| compound | symmetry | system | theory | remark | result | experiment |
|---|---|---|---|---|---|---|
| MgIrZn2O6 | R3 | neutral vacant Ir site (VIr), 40-atom cell, from the pure elements | GGA-PBEsol | - | energy of formation 7.37 eV | - |
| NbPt9Ga2 | P4/mmm | - | r²SCAN | - | average DOS within approximately ±0.4 eV of the Fermi level 0.426 states/eV per atom | - |
| BiPS | Pnma | - | LDA | - | calculated E_gap 0.00 eV | - |
| Ag3Cu2 | I4/mmm | (110) surface plane, 7.9 Å film | GGA-PBEsol | - | average DOS within approximately ±0.2 eV of the Fermi level 0.281 states/eV per atom | - |
| ordered Al1.5In0.5O3 | C2/m | - | r2SCAN+D3(BJ) | doubtful: it includes the strain energy of another functional's geometry | E_form -2.80 eV per atom | - |
| U2CrN3 | Immm | (010) surface plane, 5.5 Å film | LDA | - | average DOS within approximately ±0.2 eV of the Fermi level 1.396 states/eV per atom; electron spin polarization in an energy window around EF 36.76 %; largest local spin magnetic moment μ_spin 2.259 Bohr magnetons | - |
| SnGe12Si3 | P3m1 | neutral Sn-on-Ge antisite (site 3 of 12), 64-atom cell | GGA-PBEsol | - | calculated E_gap (HOMO-LUMO) 0.000 eV | - |
| Mg4Ni5Sn6 | Cm | neutral vacant Mg site (VMg) (site 4 of 4), 45-atom cell, from the pure elements | BEEF-vdW | doubtful: it includes the strain energy of another functional's geometry | energy of formation 1.65 eV | - |
| ordered Ga0.8Al0.2P0.2Sb0.8 | R3m | substitutional Si impurity at the Ga site (SiGa) (site 3 of 4), 1 in 12 | HSE | - | ΔE_sub 1.56 eV | - |
| wolframite-type zinc molybdate | - | (110) surface plane, 3.6 Å film | GGA-PBEsol | - | calculated smallest direct gap 3.190 eV | bulk ZnMoO4 (wolframite, P2/c): band gap 3.22 eV |
| MgScNiCu | F-43m | - | GGA-PBEsol | - | average volume per atom 15.0 A^3/atom | - |
| Ta4Al5 | I4/mmm | substitutional Pb impurity at the Al site (PbAl) (next to 8 Al and 4 Ta), 1 in 15 | GGA-PBEsol | - | ΔE_sub 2.11 eV | - |
| Au4In3Sb3 | P3m1 | neutral Au vacancy (site 4 of 4), 30-atom cell, from the pure elements | PET-MAD-S 1.6 (machine-learned potential) | - | energy of formation 0.26 eV | - |
| Li2UN2 | P-3m1 | - | LDA | - | average DOS within approximately ±0.2 eV of the Fermi level 0.940 states/eV per atom; electron spin polarization in an energy window around EF 37.48 %; largest local spin magnetic moment μ_spin 1.041 Bohr magnetons | - |
| LaNiGeN | P4/nmm | - | GGA-PBEsol | - | calculated E_gap 0.00 eV | - |
| NbPtGe | Pnma | (001) surface plane, 11.2 Å film | optB88-vdW | - | calculated E_gap 0.00 eV | bulk NbPtGe (Pnma): band gap 0 eV (metallic, no gap) |
| D019 WIr3 | - | substitutional Sb impurity at the W site (SbW), 16.7% Sb | LDA | - | average DOS within approximately ±0.4 eV of the Fermi level 0.553 states/eV per atom | - |
| ordered Rb0.5K1.5NaAs | P3m1 | - | LDA | - | calculated largest eigenvalue gap in the neighborhood of the Fermi level 0.212 eV; calculated E_gap (HOMO-LUMO) 0.212 eV | - |
| Heusler NbRu2Al | - | substitutional vanadium impurity at the Nb site, 1 in 8 | HSE | - | ΔE_sub 0.22 eV | - |
| ordered Zr0.25Ti0.75Se2 | - | neutral Zr antisite on the Ti site (ZrTi) in a sheet, 36-atom cell | HISS | - | electron affinity χ 5.21 eV | - |
| α-tungsten monoboride | I41/amd | (100) surface plane, 6.2 Å film | HSEsol | - | calculated E_gap 0.00 eV | bulk WB (I41/amd): band gap 0 eV (a metal, no gap) |
| ordered Cs0.8K0.2H | R-3m | (11-20) surface plane, 8.6 Å film | r²SCAN | - | E_surf 0.22 J m⁻² | - |
| Zr2WGe2 | P4/mbm | Ta substituting for Zr, 1 in 12 | r²SCAN | - | average DOS within approximately ±0.4 eV of the Fermi level 0.343 states/eV per atom | - |
| GeSi8C | R3m | - | GGA-PBEsol | without LO-TO splitting | highest Γ-point phonon frequency 725 cm-1 | - |
| HfNb2Se6 | C2/m | - | HISS | - | average DOS within approximately ±0.2 eV of the Fermi level 0.375 states/eV per atom | - |
| Ni4Cu4Zn | I4/mmm | (001) surface plane, 7.1 Å film | r²SCAN | - | average DOS within approximately ±0.2 eV of the Fermi level 0.992 states/eV per atom | - |
| NaCdAs | Pnma | (001) surface plane, 4.0 Å film | HSE | - | ionization energy 3.52 eV | - |
| SnGeSi12 | R3m | neutral Si antisite on the Sn site (SiSn), 56-atom cell, from the pure elements | AM05 | doubtful: it includes the strain energy of another functional's geometry | energy of formation -0.67 eV | - |
| tricopper silicide | Pmmn | neutral vacant Cu site (VCu) (site 2 of 2), 32-atom cell | vdW-DF2 | - | average DOS within approximately ±0.4 eV of the Fermi level 0.278 states/eV per atom | - |
| LuAlSi | Cmcm | - | r²SCAN | - | lattice parameter a 3.947 Å; b 9.999 Å; unit-cell parameter c 5.578 Å | a = 3.96, b = 10.049, c = 5.607 Å (295 K, powder X-ray diffraction, on the paper's own axes) |
| ordered Hf0.2Ti0.8S0.8Se1.2 | P3m1 | - | r2SCAN+D3(BJ) | - | average DOS within approximately ±0.4 eV of the Fermi level 0.288 states/eV per atom | - |
| FeCo4Ni4 | I4/mmm | (001) surface, 3.5 Å film | r2SCAN+rVV10 | doubtful: it includes the strain energy of another functional's geometry | E_surf 2.72 J m⁻² | - |